First-principles data

* nickel monosilicide (010) (Pmmn), 6.5 Å thin film: PBE (remark: doubtful: it includes the strain energy of another functional's geometry) specific surface energy 1.7 J/m2
* Li₂SnN₂ (P3̄m1): HSE06 theoretical bandgap 3.2 eV
* zinc-blende BP (F-43m): LDA (remark: doubtful) static εr 9; vs expt.: static permittivity 11
* cubic scandium(III) nitride (001), 11.2 Å thin film: LDA density of states within about 0.2 eV of the Fermi energy 0.016 states/eV per atom
* CuTe (Fm-3m), (110) surface, 7.6 Å film: PBEsol specific surface energy 0.7 J/m2
* ordered W₀.₅Mo₀.₅ (100) (Cmmm), 9.4 Å thin film: WC work function Φ 4.1 eV
* Heusler Co2FeGe (Fm-3m): revPBE net magnetic moment μ 1.4 Bohr magnetons per atom; vs expt.: net moment 1.44 μB/atom
* CsGaS2-mC16 (C2/c), (001) surface, 16.6 Å film: HSE06@PBE E_vac − E_VBM 6.0 eV